First-principles data

When BaSn5 (space group P6/mmm) is calculated with r2SCAN+rVV10, corrected for spin-orbit coupling, the enthalpy of formation is -0.33 eV per atom.
We ran r2SCANh on InYBa2Se5 (space group Cmc21) and found that its enthalpy of formation is -1.98 eV per atom.
When perovskite potassium cobalt trifluoride (space group Pm-3m) is calculated with PBE+U, the enthalpy of formation is -2.66 eV per atom.
We ran revTPSS on wurtzite BeO (space group P63mc) and found that its enthalpy of formation is -2.77 eV per atom. As measured, BeO (P63mc) has a formation enthalpy of -610.9 kJ/mol (hexagonal, 293 K).
We ran vdW-DF-cx on rhombohedral antimony tritelluride and found that its enthalpy of formation is -0.12 eV per atom. When Sb2Te3 (R-3m) is measured, the formation enthalpy is -56.5 kJ/mol (rhombohedral, 298 K).
When FeAl (iron monoaluminide) (space group Pm-3m) is calculated with BLYP, the enthalpy of formation is -0.32 eV per atom. Experimentally, it has a formation enthalpy of -50 kJ/mol (B2).
We ran rVV10 on In2Na2GeS6 (space group Cc) and found that its enthalpy of formation is -0.78 eV per atom.
When infinite-layer NiLaO2 is calculated with r2SCANh, the enthalpy of formation is -2.56 eV per atom.
We ran vdW-DF2 on TlSe-type thallium indium selenide and found that its enthalpy of formation is -0.55 eV per atom.
We ran MS2 on livingstonite (HgSb4S8) and found that its enthalpy of formation is -0.25 eV per atom.
We ran BEEF-vdW, with its ensemble's spread on WOF4 (space group P-1) and found that its enthalpy of formation is -2.68 eV per atom. Measurements on WOF4 (C2/m) find a formation enthalpy of -1407 kJ/mol, or -2.43 eV/atom (298 K).
When NaAsS2 (space group P21/c) is calculated with SCAN, the enthalpy of formation is -0.74 eV per atom.
When CuSO4 (copper sulphate) (space group Pnma) is calculated with r2SCANh, the enthalpy of formation is -1.28 eV per atom. In the lab, it shows a formation enthalpy of -771.4 kJ/mol (298 K).
When olivine ZnTm2S4 is calculated with optB86b-vdW, the enthalpy of formation is -1.78 eV per atom.
We ran B3LYP on β-silver(I) telluride and found that its enthalpy of formation is -0.18 eV per atom. When it is measured, the formation enthalpy is -37.3 kJ/mol.
When BiSbTeSe2 (space group R3m) is calculated with r2SCAN+rVV10, the enthalpy of formation is -0.32 eV per atom.
When cubic cesium lead trichloride (space group Pm-3m) is calculated with PBEsol, the enthalpy of formation is -1.54 eV per atom.
We ran HSEsol on chromium germanium carbide MAX phase (space group P63/mmc) and found that its enthalpy of formation is 0.01 eV per atom.
We ran PBE on zincochromite (zinc chromite) and found that its enthalpy of formation is -1.87 eV per atom. As measured, it has a formation enthalpy of -1550 kJ/mol (298 K, thermochemical tables).
We ran r2SCAN+rVV10 on Ba4NaSb3O12 (space group Im-3m) and found that its enthalpy of formation is -2.45 eV per atom.
We ran vdW-DF-cx on Sc5Ge3 (space group P63/mcm) and found that its enthalpy of formation is -0.92 eV per atom.
When fluorite-type In2Au is calculated with RPBE, the enthalpy of formation is -0.24 eV per atom. Experimentally, In2Au (Fm-3m) has a formation enthalpy of -18 kcal/mol (298.15 K).
When Mo10Ag6O33 (space group P-1) is calculated with revPBE+D3 (remark: D3 may have made this false), the enthalpy of formation is -1.45 eV per atom.
When B2 thallous bromide is calculated with r2SCAN+rVV10, corrected for spin-orbit coupling, the enthalpy of formation is -0.87 eV per atom. Measurements on TlBr (Pm-3m) find a formation enthalpy of -173.2 kJ/mol (298.15 K).